optB86b-vdW run on InCl [Fm-3m] finished: cell volume per atom = 31.9 A^3/atom; vs experiment: InCl (P213): volume = 29.56 Å³/atom (diffraction)
r²SCAN with independent particles and HSE06's gap, at long wavelengths run on SrSeBr [P21/c], gap: HSE06, wavelength: 589, thickness: 500 finished: independent-particle refractive index in the long-wavelength limit = 2.30, zero-frequency birefringence at the independent-particle level = 0.514
r²SCAN, of the electrons alone, at long wavelengths run on Zn(SeCN)2 [I-4] finished: index of refraction = 1.823, Δn = 0.057
r2SCAN run on La2Mg [P-62m] finished: mass density = 5.09 g/cm3, cohesive energy (E_coh) = 3.23 eV/atom, total DOS at the Fermi energy = 0.984 per eV per atom
r2SCAN run on Na4LuO2F3 [R-3m] finished: mass density = 4.70 g/cm3, E_hull (compound itself excluded from the hull) = 2 meV/atom, cohesive energy (E_coh) = 4.69 eV/atom
r2SCAN run on PbLuCuSe2S [Cmcm] finished: ε∞ = 10.26, lowest optical phonon frequency at Γ = 5 cm-1, max. Gamma-point phonon frequency (incl. LO/TO splitting) = 289 cm-1
r2SCAN run on Tl6WO12 [R-3] finished: calculated direct band gap = 0.56 eV
HSE06 run on CsAl2OF5 [Imma] finished: formation enthalpy = -3.39 eV/atom
r²SCAN+rVV10 run on Tl2FeGaS4 [C2] finished: cell volume per atom = 23.7 A^3/atom
r2SCAN run on ScCuBeP2 [P3m1] finished: total magnetic moment per atom = 0.00 Bohr magnetons per atom
r2SCAN run on RaZrO3 [Pm-3m], temperature: 300 finished: lattice contribution to the thermal conductivity at 300 K, maximized over direction (Boltzmann equation, r2SCAN functional) = 9.01 W/(m K), lowest directional κL at 300 K (r2SCAN, phonon BTE) = 9.01 W/(m K), κL,max/κL,min at 300 K (r2SCAN, BTE) = 1.00, Tr(κL)/3 of the isotopically pure material at 300 K (BTE, r2SCAN functional) = 9.06 W/(m K), average frequency-normalised phonon broadening at 300 K at the r2SCAN level = 2.2 %, r2SCAN BTE mean free path Λ50 at 50% thermal conductivity accumulation at 300 K = 17.8 nm
r²SCAN+rVV10 run on Rb2PbCr2O8 [R-3m] finished: formation enthalpy = -2.02 eV/atom
PBEsol with the coupling to phonons run on HfIrSi [Pnma] finished: Sommerfeld coefficient = 7.44 mJ/(mol K²)
PET-OMat, quasi-harmonic to first order (on a structure that the potential relaxed and DFT didn't) run on HfTi2C [Cmmm] finished: mean linear thermal expansivity at 300 K calculated with a machine-learned force field (MLFF) = -1.8 10⁻⁶/K, linear thermal expansivity α averaged over 300–1000 K with a machine-learned force field = -1.3 10⁻⁶/K, average Grüneisen parameter at 300 K from a machine-learning potential = -0.30, linear thermal expansion coefficient along the a axis at 300 K from a machine-learning potential = 5.8 10⁻⁶/K, linear thermal expansivity parallel to b at T = 300 K (machine-learned force field) = -7.8 10⁻⁶/K, thermal expansion coefficient along the c axis at 300 K from a machine-learned potential = -3.2 10⁻⁶/K
r²SCAN+rVV10 run on AuGeSb2Se5 [P2/m] finished: formation enthalpy = -0.18 eV/atom
r²SCAN+rVV10 run on Li5Hg3 [R-3m] finished: mass density = 7.78 g/cm3, E_hull (compound itself excluded from the hull) = 0 meV/atom, cohesive energy (E_coh) = 1.62 eV/atom, total DOS at the Fermi energy = 0.29 per eV per atom
Boltzmann equation in PET-MAD, on a structure that the potential relaxed and DFT didn't run on La6MoO12 [R-3], temperature: 300 finished: mean LTC at 300 K (phonon Boltzmann equation, machine-learned force field) = 2.25 W/(m K), κL along the highest-κL direction (BTE, MLIP, 300 K) = 2.57 W/(m K), min. principal κL (300 K, BTE, MLIP) = 2.10 W/(m K), MLIP-based Boltzmann-transport lattice thermal conductivity anisotropy (highest/lowest direction) at 300 K = 1.23, κL,avg (300 K, isotopically pure, BTE, MLIP) = 2.26 W/(m K), avg. phonon linewidth/frequency (300 K, BTE, ML potential) = 4.7 %
r2SCAN run on TlBO3 [R-3c] finished: cell volume per atom = 11.5 A^3/atom
G0W0 from r²SCAN (with r²SCAN's spin-orbit coupling added) run on SrMgH4 [Cmc21] finished: calculated lowest direct energy gap at the G0W0 level including spin–orbit interaction = 5.46 eV, calculated ΔEg (direct minus fundamental, SOC-corrected G0W0) = 0.55 eV
r2SCAN run on Zn2Si3P4 [I41/amd] finished: total magnetic moment per atom = 0.00 Bohr magnetons per atom
PBEsol, at 300 K with vibrations run on Ca5Rh6Sb6 [Im-3m] finished: finite-temperature volume V at 300 K (DFT-PBEsol, vibrations included) = 21.19 A^3/atom
r²SCAN+rVV10 run on LiIn3Bi [I4mm] finished: cell volume per atom = 24.8 A^3/atom
r²SCAN+rVV10 run on CaLaRuZn4 [P4/nmm] finished: formation enthalpy = -0.29 eV/atom
PBEsol run on ScSn3 [Cmcm] finished: total magnetic moment per atom = 0.00 Bohr magnetons per atom